First-principles data

Compound	Space group	Case	Theory	Remark	Result	measured
intermetallic LaCu4In	F-43m	ε_biax = +1% in the (001) plane	DFT-HSE06	-	volume 17 Å^3/atom	-
SrCaAu2Ga2	P-3m1	-	r2SCAN+SOC	-	formation energy -0.8 eV atom⁻¹	-
manganese telluride MnTe	Cmc21	-	PBEsol+SOC	-	max. atomic spin moment ms 4.024 μB; largest single-atom μ_orb (magnitude) 0.036 μB	MnTe (NiAs type, P63/mmc): ordered moment 5 μB (for Mn)
LaNiSi2	R-3m	on the lattice of SrNiSi2	DFT-PBEsol	-	density of states within about 0.2 eV of the Fermi energy 0.412 states/eV per atom; mean carrier speed at the Fermi energy 5.442 10⁵ m/s; isotropically averaged Drude plasma energy 4.378 eV; ħω_p,ab 4.661 eV; c-axis unscreened plasma energy 3.747 eV; ρ × λ (directional average) 14.89 10⁻¹⁶ Ω m²	-
Hf2ZrRh	P4/mmm	-	DFT-HSE06	-	lowest q = 0 optical phonon frequency ν_opt (minus sign if imaginary) 79.71 cm⁻¹	-
Cu6SnWSe4S4	Imm2	-	DFT-r2SCAN	-	volume 21 Å^3/atom	-
Ag2ZnSnTe4	I-4	-	DFT-r2SCAN	-	lowest q = 0 optical phonon frequency ν_opt (minus sign if imaginary) 29.19 cm⁻¹	-
Hf2SnPtS8	P3m1	-	HLE17	-	electron effective mass 0.67 m_0	-
LaNiAl	P4/nmm	-	DFT-PBEsol	-	electron-phonon resistivity at 300 K 50 μΩ·cm	-
Si2CSn	Fmm2	ε_biax = +3.6% in the (001) plane	optB88-vdW	-	elastic strain energy 27.28 meV per atom; average in-plane stress (tensile positive) 5.879 GPa	-
magnesium cadmium zinc telluride Mg2CdZnTe4	Pmm2	[010], [100] shear strain component = +1.12%	DFT-PBEsol	-	calculated VBM–CBM gap 1.4 eV	-
intermetallic MgTiPdIn	P4mm	in the unit cell of MgTiCuIn	vdW-DF	-	calculated VBM–CBM gap 0.0 eV	-
cadmium bismuth hafnium oxide CdBi2HfO6	R3	-	r2SCAN+D3(BJ)-ATM	-	volume 15 Å^3/atom	-
ZrTaRu2	Fm-3m	-	SCAN	-	density of states within about 0.2 eV of the Fermi energy 0.859 states/eV per atom; mean carrier speed at the Fermi energy 3.861 10⁵ m/s	-
hafnium titanium vanadium nitride Hf2Ti3VN6	P-3m1	-	PET-MAD-S 1.6 (machine-learned potential)	-	lowest q = 0 optical phonon frequency ν_opt (minus sign if imaginary) 80.10 cm⁻¹	-
magnesium nickel oxide Mg2NiO3	Immm	-1.5% axial strain in the [100] direction	DFT-HSE06	-	distance from Mg to its farthest first-shell neighbor 2.103 Å; mean transverse strain ε_trans 0.323 %	-
silver scandium fluoride Ag5ScF8	C2/m	-	DFT-r2SCAN	doubtful	mh* (harmonic average over directions) 4.919 m_0	-
magnesium vanadium oxide Mg3V2O8	Cmce	ε_biax = -1% in the (001) plane	GAM	-	elastic strain energy 1.606 meV per atom; average in-plane stress (tensile positive) -2.050 GPa	-
hexagonal diamond Sn	P63/mmc	-1% biaxial strain in the (0001) plane	GFN1-xTB (tight binding)	-	volume 34 Å^3/atom	unstrained Sn (I41/amd): volume 27.06 Å³/atom (298 K, diffraction)
intermetallic CaLaZn4	F-43m	-	DFT-PBEsol	-	isotropically averaged Drude plasma energy 4.203 eV; ρ × λ (directional average) 15.48 10⁻¹⁶ Ω m²; VRH Poisson's ratio 0.260; isotropic aggregate VP 4.113 km/s; polycrystalline shear wave velocity 2.341 km/s; θD from the mean sound velocity 287.0 K	-
ScTaP2	P4/mmm	on the lattice of ScZrP2	DFT-PBEsol	-	density of states within about 0.2 eV of the Fermi energy 0.540 states/eV per atom; mean carrier speed at the Fermi energy 6.373 10⁵ m/s; isotropically averaged Drude plasma energy 5.983 eV; ħω_p,ab 5.864 eV; c-axis unscreened plasma energy 6.214 eV; ρ × λ (directional average) 9.503 10⁻¹⁶ Ω m²	-
cesium mercury lead sulfide Cs2Hg3Pb2S8	P-1	-	DFT-HSE06	without LO-TO splitting	highest phonon wavenumber at q = 0 (without LO–TO splitting) 347 cm⁻¹	-
intermetallic ScYPt2	Amm2	-	PET-MAD-S 1.6 (machine-learned potential)	-	lowest q = 0 optical phonon frequency ν_opt (minus sign if imaginary) 75.84 cm⁻¹	-
cesium rubidium lithium fluoride CsRb2LiF4	Imm2	-	DFT-r2SCAN	-	formation energy -2.8 eV atom⁻¹	-
magnesium zinc oxide Mg3ZnO4	Pmmm	-	r2SCANh	-	calculated VBM–CBM gap 4.7 eV	-
matlockite-type SrFBr	P4/nmm	-	DFT-PBEsol	-	lowest q = 0 optical phonon frequency ν_opt (minus sign if imaginary) 90.94 cm⁻¹; direction-averaged lattice contribution to the thermal conductivity at 300 K 2.772 W/(m·K); lattice thermal conductivity perpendicular to the c axis at 300 K 3.233 W/(m·K); phonon thermal conductivity along the c-axis at 300 K 1.852 W/(m·K); average lattice thermal conductivity of the isotopically pure crystal at 300 K 2.788 W/(m·K)	-
CaMg2CdO4	Cmmm	+3% biaxial strain in the (001) plane, other dimensions held	PET-OMat-S (machine-learned potential)	-	elastic strain energy 18.91 meV per atom; average in-plane stress (tensile positive) 7.880 GPa	-
HfWIn4	F-43m	-	DFT-r2SCAN	-	calculated VBM–CBM gap 0.0 eV	-
Al3As2Sb	Imm2	-	HISS	-	calculated VBM–CBM gap 1.9 eV	-
Mg3ZnTe4	P-43m	+3% biaxial strain in the (111) plane	HISS	-	calculated VBM–CBM gap 2.8 eV	-
Mo2O2Br7Cl	P1	-	HSE06+D3(BJ)	-	volume 25 Å^3/atom	-
Ba2Bi3	Immm	-	DFT-PBEsol	without LO-TO splitting	highest phonon wavenumber at q = 0 (without LO–TO splitting) 109 cm⁻¹	-